Calculated properties

hexagonal HfScB₄ [P6/mmm, No. 191], (1,1) superlattice by PBEsol -> 300 K lattice-scattering resistivity in the basal plane 6.574 micro-ohm cm, e-ph coupling constant 0.245, 300 K electron mean free path 18.70 nm
tetragonal GeO [P4/nmm, No. 129] by LDA -> calculated bandgap 0.69 eV
trigonal RuCu₃Ni₂ [P3m1, No. 156] by rMS-RPBEl -> magnetization M 0.21 Bohr magnetons per atom
trigonal Be₃Zn₃Se₅Te [P3m1, No. 156] by PBEsol -> hole effective mass (harmonic mean over directions) 0.303 mₑ, VRH shear modulus G 34.06 GPa, Young's modulus (Voigt–Reuss–Hill average) 87.29 GPa, C11 111.0 GPa, C12 43.88 GPa
tetragonal CaTl₂SnSe₄ [I4̄2m, No. 121] by r2SCAN+rVV10 -> hole effective mass (harmonic mean over directions) 0.401 mₑ
rhombohedral ordered Mg₀.₇₅Zn₀.₂₅Se₀.₅Te₀.₅ [R3m, No. 160], at the lattice parameters of Cd₃ZnSe₂Te₂ by PET-OMat-S (machine-learned potential) -> lowest Γ-point phonon frequency excluding acoustic modes (imaginary reported as negative) 33.93 cm⁻¹
B2 CaO by PBEsol -> volume 12.1 Å^3/atom; vs measured: CaO (Fm-3m): volume 13.91 Å³/atom (diffraction)
cubic LiZrPdIn [F4̄3m, No. 216] by r2SCAN -> crystallographic density D_x 7.688 g/cm3, avg. NN distance r_NN 2.819 Å, lattice parameter a 6.511 Å, ⟨d_NN⟩ (In site, 8-fold coordination) 2.819 Å
2H-CuAlO2 [P63/mmc], -0.8% biaxial strain in the (10-10) plane by HSE06 -> length of lattice vector c 11.20 Å, crystallographic density D_x 5.168 g/cm3, avg. NN distance r_NN 1.859 Å, shortest O nearest-neighbour distance 1.847 Å, maximum first-shell bond length around oxygen 1.910 Å, (101̄0) out-of-plane strain 0.436 %; vs measured: unstrained CuAlO2 (P63/mmc): a = 2.858, c = 11.293 Å (diffraction); unstrained CuAlO2 (delafossite, R-3m): density 5.06 g/cm³
Ba2Rh2Zn [R-3m] by SevenNet-0 (machine-learned potential) (remark: doubtful: it relaxed to a cell whose proportions differ from the given one's by over 8%; without LO-TO splitting) -> highest Γ-point phonon frequency 220 cm⁻¹
trigonal Tl₃Ga₃S₃Te₂Se [P31m, No. 157] by LDA -> calculated bandgap 0.00 eV
orthorhombic Nb₂PtAl₃ [Cmmm, No. 65], under biaxial strain of -1% in the (001) plane by PBEsol -> lowest Γ-point phonon frequency excluding acoustic modes (imaginary reported as negative) 71.78 cm⁻¹